Computed values

AuCo$_{4}$Sc (space group F$\bar{4}$3m) was studied in LDA, where its magnetization M equals 0.9 μB/atom.
Within LDA, CoCrNi$_{2}$ (space group P4/mmm) (remark: doubtful) is found to have a magnetization M of 0.3 μB/atom.
Within HSE06, CoMnZn$_{4}$ (space group P4/mmm) is found to have a magnetization M of 1.0 μB/atom.
Within LDA+U+SOC, NaNiO2 (space group P21/c) is found to have a magnetization M of 0.2 μB/atom.
Cu$_{4}$Ti$_{3}$ (space group I4/mmm) (biaxial ε$_{∥}$ = +1%, (001) plane) was studied in r2SCAN+D3(BJ)-ATM, where its magnetization M equals 0.1 μB/atom.
Within PBEsol+SOC, alpha-cobalt (space group P6$_{3}$/mmc) (under uniaxial strain of +2% in the [1$\bar{1}$00] direction, other dimensions fixed) is found to have a magnetization M of 1.6 μB/atom. When unstrained Co (P63/mmc) is measured, the saturation moment per atom is 1.715 μB (single crystal, Magnetic balance from -183 degC up).
Br$_{5}$MoORb$_{2}$ (space group I4mm) was studied in HSE06, where its magnetization M equals 0.1 μB/atom.
Within PBEsol+SOC, AlLa$_{2}$NiO$_{6}$ (space group C2/m) is found to have a magnetization M of 0.1 μB/atom.